[PBEsol] LaZnPS (R-3m) (remark: without LO-TO splitting): ω_max(Γ) = 292 1/cm
[r²SCAN] ordered HfSb0.25As0.5P0.25(11-20) surface (P-6m2), 7.5 Å thick film: E_vac − EF = 4.13 eV
[HSE06] TaPd(110) surface (P4/mmm), 9.8 Å thick film: computed VBM–CBM gap = 0.00 eV
[rVV10] Hf2TaSe3Te3 (Cm): volume per atom = 27.8 Å^3/atom
[PBEsol] Y4ScSb5(100) surface (I4/m), 14.4 Å thick film: electronic DOS in a window of about ±0.2 eV centered on the Fermi energy = 0.181 states/eV per atom
[evGW@r2SCAN] ordered Sn0.3Ge0.1Si0.6 (Cm): computed largest energy gap near the Fermi level = 0.535 eV, computed electronic gap between occupied and empty levels = 0.535 eV
[PET-OMAD-S (machine-learned potential)] In3Al2P4As (C2): bulk elastic modulus = 69 GPa
[PBEsol] ZrPdAg(11-20) surface (P6_3/mmc), 4.7 Å thick film: electronic DOS in a window of about ±0.2 eV centered on the Fermi energy = 0.815 states/eV per atom
[SevenNet-0 (machine-learned potential)] Sr4Pd4Au4As4Bi3Sb (I4mm): heat of formation = -0.56 eV per atom
[SOGGA11] Ga3Al2BAs6 (Cm): heat of formation = -0.25 eV per atom
[r²SCAN] Sc8C5 (C2/m), Hf_Sc (site 2 of 3), on 1 of 16 sublattice sites: electronic DOS in a window of about ±0.4 eV centered on the Fermi energy = 0.554 states/eV per atom
[LDA] Ti2Rh3(001) surface (I4/mmm), 7.5 Å thick film: electronic DOS in a window of about ±0.2 eV centered on the Fermi energy = 0.998 states/eV per atom
[PBEsol] ordered PbS0.375Se0.375Te0.25 (Pm), Sn_Pb (site 1 of 8), on 1 of 16 sublattice sites: computed electronic gap between occupied and empty levels = 0.120 eV
[PBEsol] YNiCuZn(11-20) surface (R3m), 8.3 Å thick film: E_vac − EF = 4.07 eV
[HSE06] Cs4SrSn3Se9 (R3), neutral O interstitial, 34-atom cell, from the pure elements (remark: doubtful: it includes the strain energy of another functional's geometry): formation energy E_f = -0.31 eV
[HSE06+D3(BJ)] SbSeO (C2): me* = 0.42 m0
[r²SCAN] ZrTi2Mn(110) surface (P4/mmm), 8.5 Å thick film: mean distance to the closest neighbouring atom = 2.552 Å, film thickness (nucleus to nucleus) = 6.494 Å, separation of the closest pair of atoms = 2.372 Å
[PET-OMat-S (machine-learned potential)] Cs2PtBi2 (Cmcm): volume per atom = 43.7 Å^3/atom
[r²SCAN] Sr2HfSnO6(100) surface (I4/m), 11.4 Å thick film: electron affinity (EA) = 3.08 eV
[HSE06] chalcopyrite AgAlS2 (I-42d), Mo substituting for Al, 1 in 10: computed largest energy gap near the Fermi level = 1.619 eV, computed electronic gap between occupied and empty levels = 1.619 eV, M_tot per cell = 1 Bohr magnetons, max. atomic spin moment ms = 0.674 Bohr magnetons [experimental value: undoped AgAlS2 (I-42d): band gap 3.13 eV (single crystal, room-temperature gap)]
[r²SCAN] δ-WN (P-6m2), Zr substituting for W, 1 in 18: cell parameter a = 2.866 Å, c-axis lattice parameter = 2.891 Å, avg. dopant–NN distance (6 neighbors) = 2.242 Å, per-atom volume change ΔV/V0 = 0.943 %
[HSE06] Rb4IrO4 (I4/m), (100) surface, 4.1 Å film (remark: not the ground state): net magnetic moment μ = 0.33 Bohr magnetons per atom
[PBEsol+D3(BJ)] ordered Mg0.5Zn0.5Te(010) surface (Pna2_1), 8.9 Å thick film: electron affinity (EA) = 3.00 eV
[HSE12s] Cu3AgZn2Si2S8 (P1) (remark: doubtful: it includes the strain energy of another functional's geometry): ΔH_mix relative to Cu2ZnSiS4 (Pmn21) and Ag2ZnSiS4 (Pmn21) = 8.061 meV/atom
[HISS+SOC] ScPtGa(010) surface (Pnma), 8.7 Å thick film: computed VBM–CBM gap = 0.00 eV
[HSE06] Ga2Te5 (I4/m), (101) surface, 15.4 Å film: computed direct band gap = 1.710 eV [experimental value: Ga2Te5 (I4/m): smallest direct gap 1.36 eV (film, optical absorption corrected for scattering)]
[PBEsol] ordered Ba0.5Ca0.5Te2 (P4/nbm): computed electronic gap between occupied and empty levels = 0.080 eV
[r²SCAN] ordered Ga0.6Al0.4P0.6Sb0.4(100) surface (Imm2), 4.0 Å thick film: electron affinity (EA) = 3.73 eV
[DD-RSH-CAM] defect chalcopyrite ZnGa2Se4: computed largest energy gap near the Fermi level = 2.872 eV, computed electronic gap between occupied and empty levels = 2.872 eV [experimental value: band gap 2.2 eV (defect chalcopyrite, 298 K, approximate)]
[AM05] Sc2InN (Cmcm), (001) surface, 4.5 Å film: E_vac − EF = 2.90 eV
[r2SCAN+D3(BJ)] 2H-MoSe2, Pd_Mo, on 1 of 8 sublattice sites: substitutional energy = 3.72 eV
[HSE06] Hg3S2Se(010) surface (Cmc2_1), 7.3 Å thick film: electron affinity (EA) = 4.53 eV